Computed values

crystal	space group	case	theory	remark	result	experiment
titanium diselenide	-	2D sheet, -2% biaxial strain in its plane	DFT (PBE)	-	lowest zone-center optical phonon frequency (negative if imaginary) 131.8 cm^-1	-
delta′-LiAl3	Pm-3m	+0.75% uniaxial strain along [111]	DFT (PBEsol)	-	lowest zone-center optical phonon frequency (negative if imaginary) 211.3 cm^-1	-
BaBi2Pb	P4/mmm	-	BLYP	-	lowest zone-center optical phonon frequency (negative if imaginary) -41.48 cm^-1	-
monoclinic Nb3AlC2N2	Cm	-	PET-OMat-S (machine-learned potential)	-	lowest zone-center optical phonon frequency (negative if imaginary) 127.7 cm^-1	-
rhombohedral carbon	R-3m	+1.6% biaxial strain in the (0001) plane, other dimensions held	DFT (LDA)	-	lowest zone-center optical phonon frequency (negative if imaginary) 32.14 cm^-1	-
tetragonal La6ZnSiC2	P4/mmm	-	SevenNet-l3i5 (machine-learned potential)	-	lowest zone-center optical phonon frequency (negative if imaginary) -36.34 cm^-1	-
cadmoselite (cadmium selenide)	-	-1.6% biaxial strain in the (0001) plane	PET-MAD-S 1.6 (machine-learned potential)	-	lowest zone-center optical phonon frequency (negative if imaginary) 36.26 cm^-1	-
trigonal ordered CdS0.5Te0.5	P3m1	+3% biaxial strain in the (0001) plane, other dimensions held	Stillinger-Weber (force field)	-	lowest zone-center optical phonon frequency (negative if imaginary) 70.62 cm^-1	-
cubic sodium tantalate	Pm-3m	-	DFT (PBE)	-	lowest zone-center optical phonon frequency (negative if imaginary) -55.85 cm^-1; ε∞ (isotropic average) 5.206; n_avg (long-wavelength limit, mean over directions) 2.282; double refraction (ne − no) 0.000	-
hexagonal NaCdP	P6_3mc	-	DFT (PBEsol)	-	lowest zone-center optical phonon frequency (negative if imaginary) 32.11 cm^-1	-
SiGe	R-3m	-	Tersoff (force field)	-	lowest zone-center optical phonon frequency (negative if imaginary) 142.6 cm^-1	-
cubic CuGeAs	F-43m	-	DFT (LDA)	-	lowest zone-center optical phonon frequency (negative if imaginary) 110.8 cm^-1	-
wurtzite cadmium sulphide	P6_3mc	-	CHGNet 0.3.0+D3(BJ) (machine-learned potential)	-	lowest zone-center optical phonon frequency (negative if imaginary) 63.33 cm^-1	-
MoPt	P4/mmm	-	DFT (PBEsol)	-	lowest zone-center optical phonon frequency (negative if imaginary) 137.0 cm^-1	-
orthorhombic CsCuO	Cmcm	-	DFT (PBEsol)	-	lowest zone-center optical phonon frequency (negative if imaginary) 36.37 cm^-1	-
BTiN2Cl	I-4m2	-	PET-MAD-S 1.6 (machine-learned potential)	-	lowest zone-center optical phonon frequency (negative if imaginary) 119.6 cm^-1	-
Ge5Si	P3m1	+2.25% biaxial strain in the (11-20) plane	MACE-MPA-0 (machine-learned potential)	-	lowest zone-center optical phonon frequency (negative if imaginary) 63.19 cm^-1	-
trigonal platinum disulfide	P-3m1	-	r2SCAN+rVV10	doubtful: it relaxed to a cell whose proportions differ from the given one's by over 8%	lowest zone-center optical phonon frequency (negative if imaginary) 304.4 cm^-1	-
indium phosphide	-	-3% biaxial strain in the (001) plane	RPBE	-	lowest zone-center optical phonon frequency (negative if imaginary) 282.8 cm^-1	-
SrTiO3	P4mm	-	DFT (PBEsol)	-	lowest zone-center optical phonon frequency (negative if imaginary) -32.46 cm^-1	-
trigonal InBNAs	P3m1	-	DFT (PBE)	-	lowest zone-center optical phonon frequency (negative if imaginary) 92.00 cm^-1	-
wurtzite gallium arsenide	-	-0.75% uniaxial strain along [0001]	DFT (r2SCAN)	-	lowest zone-center optical phonon frequency (negative if imaginary) 59.12 cm^-1	-
trigonal Zn6SSe5	P3m1	-	PET-OMat-S (machine-learned potential)	-	lowest zone-center optical phonon frequency (negative if imaginary) 32.77 cm^-1	-
hexagonal In3NTe3	P-62m	-	DFT (PBE)	-	lowest zone-center optical phonon frequency (negative if imaginary) -82.76 cm^-1	-
indium arsenide	-	+1% biaxial strain in the (110) plane	AM05	-	lowest zone-center optical phonon frequency (negative if imaginary) 204.7 cm^-1	-
tetragonal Ba2GaTaO6	P4/mmm	-	DFT (PBE)	-	lowest zone-center optical phonon frequency (negative if imaginary) 66.86 cm^-1	-
trirutile-type magnesium tantalate	-	at 4 GPa	DFT (PBEsol)	-	lowest zone-center optical phonon frequency (negative if imaginary) 40.82 cm^-1; ε∞ (isotropic average) 5.175; n_avg (long-wavelength limit, mean over directions) 2.275; double refraction (ne − no) 0.106	MgTa2O6 (P42/mnm) at ambient pressure: refractive index 2.18 (along c, direct focusing in a polarizing microscope)
orthorhombic titanium monosilicide	Cmmm	-	DFT (PBEsol)	-	lowest zone-center optical phonon frequency (negative if imaginary) 147.2 cm^-1	-
monoclinic MgInS2I	P2/m	-	PET-MAD-S 1.6 (machine-learned potential)	-	lowest zone-center optical phonon frequency (negative if imaginary) 36.23 cm^-1	-
anti-litharge copper iodide	-	+1% uniaxial strain along [110]	DFT (LDA)	-	lowest zone-center optical phonon frequency (negative if imaginary) 36.41 cm^-1	-
rhombohedral LiLaBr4	R-3m	-	PET-MAD-S 1.6+D3(BJ) (machine-learned potential)	-	lowest zone-center optical phonon frequency (negative if imaginary) -153.4 cm^-1	-
rhombohedral Zn2AsBr	R3m	+2.25% shear strain between [0001] and [1-100]	optB88-vdW	-	lowest zone-center optical phonon frequency (negative if imaginary) 50.62 cm^-1	-